Calculated properties

Task: estimate the GFN1-xTB (tight binding) result for θ-Ni2Si in No. 194 (at 15 GPa).
Answer: volume 11 Å³/atom
Measurements on Ni2Si (P63/mmc) at ambient pressure find a volume of 10.51 Å³/atom (diffraction).

Q: What does GGA-PBEsol give for Co in Fm-3m (spins ferromagnetic)?
A: The volume is 10 Å³/atom.
Experiment gives Co (Fm-3m) a volume of 11.13 Å³/atom (diffraction).

Q: What does PET-OMAD-S (machine-learned potential) give for monoclinic Ni8GeSi7 in No. 8?
A: The volume is 12 Å³/atom.

Q: What does r²SCAN+rVV10 give for Mo2SeTe3 in P3m1?
A: The volume is 24 Å³/atom.